First-principles data

According to hybrid DFT (HSE06), AlGaO₃ (R32) has a calculated minimum vertical gap between the valence and conduction bands of 6.21 eV, a calculated band-gap energy (incl. SOC) of 6.05 eV, a calculated density of 5.31 g/cm³ and a ΔE vs. competing phases of 26 meV/atom. In experiments on AlGaO3 (alloy, R-3c), the band gap is 6.45 eV (film, XPS energy-loss onset). According to hybrid DFT (HSE06), CuGeAsS (Pmn2₁) has a calculated minimum vertical gap between the valence and conduction bands of 1.00 eV, a calculated density of 4.95 g/cm³ and a ΔE vs. competing phases of -28 meV/atom. According to hybrid DFT (HSE06), RuO₄ (C2/c) has a calculated minimum vertical gap between the valence and conduction bands of 3.62 eV. At the rev-vdW-DF2 level, BiTlO₃ (Pnma) shows a calculated minimum vertical gap between the valence and conduction bands of 1.01 eV. At the hybrid DFT (HSE06) level, BeZnTe₂ (P4̄m2) shows a calculated minimum vertical gap between the valence and conduction bands of 2.82 eV. According to hybrid DFT (HSE06), GdK₃Br₃Cl₃ (R3) has a calculated minimum vertical gap between the valence and conduction bands of 6.00 eV and a calculated band-gap energy (incl. SOC) of 5.69 eV. At the hybrid DFT (HSE06) level, AsN₉ (P2₁/c) shows a calculated minimum vertical gap between the valence and conduction bands of 4.56 eV and a calculated band-gap energy (incl. SOC) of 4.51 eV. According to DFT (r2SCAN), SrLi₃P₂ (C2/m) has a calculated minimum vertical gap between the valence and conduction bands of 1.05 eV. According to hybrid DFT (HSE06), TbO₄N (P4̄2₁m) (remark: 4f levels left out) has a calculated minimum vertical gap between the valence and conduction bands of 5.32 eV and a calculated band-gap energy (incl. SOC) of 5.21 eV. According to hybrid DFT (HSE06), BaLaCuS3 (Pnma) has a calculated minimum vertical gap between the valence and conduction bands of 1.92 eV and a calculated band-gap energy (incl. SOC) of 1.92 eV. According to DFT (r2SCAN), monoclinic SnLi₂O₃ has a calculated minimum vertical gap between the valence and conduction bands of 4.26 eV. At the hybrid DFT (HSE06) level, zinc-blende AlSb shows a calculated minimum vertical gap between the valence and conduction bands of 2.24 eV. Experiment gives AlSb (F-43m) a smallest direct gap of 2.3 eV. According to hybrid DFT (HSE06), HfSe3 (P21/m) has a calculated minimum vertical gap between the valence and conduction bands of 1.30 eV. At the HSE06+D3 level, Sn₃Zn₄K₃Rb₃Se₁₃ (R3m) shows a calculated minimum vertical gap between the valence and conduction bands of 2.40 eV, a calculated band-gap energy (incl. SOC) of 2.26 eV, a calculated density of 3.80 g/cm³ and a ΔE vs. competing phases of 79 meV/atom. In the lab, Sn3Zn4K3Rb3Se13 (trigonal) shows a band gap of 2.6 eV (single crystal) and a density of 3.435 g/cm³ (single crystal, calculated from X-ray cell). At the DFT (r2SCAN) level, Mg₃CaGeN₄ (Cm) shows a calculated minimum vertical gap between the valence and conduction bands of 1.62 eV. According to r2SCAN+rVV10, ordered Mg₀.₅Zn₀.₅O (P3m1) has a calculated minimum vertical gap between the valence and conduction bands of 2.27 eV. Experiment gives Mg0.5Zn0.5O (alloy, P63mc) a band gap of 4.5 eV (film).